compound & symmetry & system & experimental value & method & result \\
\hline
CsScS₂ & P6₃/mmc & - & - & r²SCAN & c33 108.9 GPa; c44 27.88 GPa; Poisson's ratio (Hill) 0.247; polycrystalline longitudinal elastic wave velocity v_l 4.856 km/s; polycrystalline transverse sound velocity 2.816 km/s; θ_D^el 314.5 K \\
C4Cl6 & C2/m & - & - & r²SCAN+D3(BJ) & volumetric mass density 1.699 g/cm^3; average distance from each atom to its closest neighbor 1.600 Å; unit-cell parameter c 5.681 Å; mean first-shell distance at the Cl site 1.786 Å \\
CuTe & P4/nmm & - & - & r²SCAN-L & calculated VBM–CBM gap 0.00 eV \\
Ru2Co3Si10 & R-3m & at 10 GPa & - & r²SCAN & unit-cell parameter a 3.691 Å; unit-cell parameter c 48.84 Å; volumetric mass density 5.704 g/cm^3; average distance from each atom to its closest neighbor 2.257 Å; shortest Co nearest-neighbour distance 2.205 Å; longest Co–X distance (X = first-shell neighbor) 2.287 Å \\
In3Al2P5 & R-3m & - & - & MS1 & N(E) within ~0.2 eV of E_F 0.433 states/eV per atom \\
C18H8B2N4O4 & P-1 & at 3 GPa & - & HSEsol & electron band mass 1.91 m_0 \\
Ac₂HfN₂S₂ & I4/mmm & - & - & WC & strong-absorption onset (α = 10 μm⁻¹) 2.596 eV; reflectance R at λ = 589 nm 27.62 %; n at 589 nm 3.193; extinction coefficient at 589 nm 0.253; n at 193 nm 2.345; extinction coefficient at 193 nm 1.991 \\
4H-Ge & - & uniaxial strain ε = +1% along [0001] & unstrained Ge (Fd-3m): volume = 22.63 Å³/atom (diffraction) & r²SCAN & mean atomic volume 23.0 Å3/atom \\